Simulation summary

compound  space group  case  theory  remark  result  lab value
YSc6InN8  C2/m, #12  +2% isotropic strain within the (001) plane  SevenNet-0 (machine-learned potential)  -  E_strain 10.33 meV/atom; mean in-plane stress (negative in compression) 6.693 GPa  -
B2Al4Sb3As3  P3m1, #156  -  r2SCAN  -  ρ_calc 4.428 g/cm³; mean nearest-neighbour (NN) spacing 2.345 Å; lattice parameter a 3.949 Å; cell parameter along the c axis 19.98 Å; average B-site bond length (4 nearest neighbors) 2.332 Å  -
C6Al2Cl10N2S4  P-1, #2  at p = 2 GPa  PET-OMAD-S+D3(BJ) (machine-learned potential)  -  mean atomic volume 18.5 A^3/atom  C6Al2Cl10N2S4 (P-1) at ambient pressure: volume 22.63 Å³/atom (293 K, diffraction)
Ga4AlInN6  R3, #146  +2% isotropic strain within the (11-20) plane  r2SCAN  -  mean atomic volume 12.2 A^3/atom  -
CaMn2O5  Pmmn, #59  uniaxial strain ε = +1% along [001]  r2SCAN  -  maximum distance from O to its first-shell neighbors 1.920 Å; mean lateral strain ε_lat -0.163 %  -
He  Fm-3m  -  mTASK  -  CBM effective mass 1.04 m₀  -
Zr2CoPd3Ge3  Amm2  -  SOGGA  -  density of states within about 0.2 eV of the Fermi energy 0.642 states/eV per atom  -
K2LaReN4  I-4, #82  -  PET-OMat-S (machine-learned potential)  doubtful: it relaxed to a cell whose proportions differ from the given one's by over 8%  formation energy from the elements -0.67 eV atom⁻¹  -
KIBr2  R-3m, #166  -  r2SCAN  -  direction-averaged hole mass m_h (harmonic mean) 1.959 m₀  -
anatase (titania)  -  under +1.12% shear between [001] and [100]  GLLB-SC  -  CBM effective mass 0.80 m₀  unstrained TiO2 (anatase, I41/amd): electron mass 1 m_e (smallest effective mass, slightly oxygen-deficient)
Ti4Ag3AuHg8  I4/mmm, #139  -  MACE-MPA-0 (machine-learned potential)  without LO-TO splitting  maximum zone-center phonon frequency (no LO-TO splitting) 170 cm⁻¹  -
Cd3Hg5O8  P1, #1  -  rev-vdW-DF2  doubtful  direction-averaged hole mass m_h (harmonic mean) 1.402 m₀  -
Sb2AsS2  C2/m, #12  +1.5% isotropic strain within the (100) plane  rVV10  -  E_strain 2.523 meV/atom; mean in-plane stress (negative in compression) 1.035 GPa  -
Zr4TiN5  R-3m  -  PBEsol  -  mean atomic volume 11.3 A^3/atom  -
copper(II) metasilicate  Pmma, #51  -2.4% isotropic strain within the (001) plane  HSE06+D3(BJ)  not the ground state  calculated band gap 3.72 eV  unstrained CuSiO3 (dehydrated dioptase, R-3): band gap 3.52 eV (powder, 300 K, UV-VIS reflectance)
Co2PdNi6  C2/m, #12  -  HSE06  doubtful: the cell isn't fully relaxed  density of states within about 0.2 eV of the Fermi energy 0.343 states/eV per atom; electron spin polarization in an energy window around E_F -33.87 %; highest spin magnetic moment among all atomic sites 2.338 μB  -
Fe3TlGe2  P6/mmm, #191  -  r2SCAN  not the ground state; doubtful  mean atomic volume 16.0 A^3/atom  -
Co5Ni6Al  Immm, #71  -  r2SCAN  -  density of states within about 0.4 eV of the Fermi energy 0.776 states/eV per atom; electron spin polarization in an energy window around E_F -62.91 %; G_VRH 90.17 GPa; polycrystalline Young's modulus (Hill) 236.3 GPa; highest spin magnetic moment among all atomic sites 2.066 μB; ν (Hill average) 0.310  -
Hg4Se3Te  R3m, #160  +1% isotropic strain within the (0001) plane  PBEsol  -  E_strain 1.496 meV/atom; mean in-plane stress (negative in compression) 0.804 GPa  -
Co5Al6  Immm, #71  uniaxial strain ε = -0.8% along [100]  MEAM (force field)  -  mean atomic volume 12.5 A^3/atom  -
Cs4Pd2Te3Se  Cmc21, #36  Cm-ordered, unlike-pair fraction 50%  MACE-MPA-0 (machine-learned potential)  -  speed of sound (shear waves, polycrystal) 1.073 km/s; elastic Debye temperature θ_D 106.7 K  -
Te2Se  P63mc, #186  initial space group Cmc21  HSE06+D3(BJ)  doubtful: it includes the strain energy of another functional's geometry  ΔE relative to P63mc -0.04 meV/atom  -
VSn3S5Se3  Cm, #8  -  r2SCAN  -  formation energy from the elements -0.53 eV atom⁻¹  -
BaGe3O4  P-62c, #190  +0.8% isotropic strain within the (10-10) plane  evGW@r2SCAN  -  calculated minimum vertical band gap 3.774 eV  -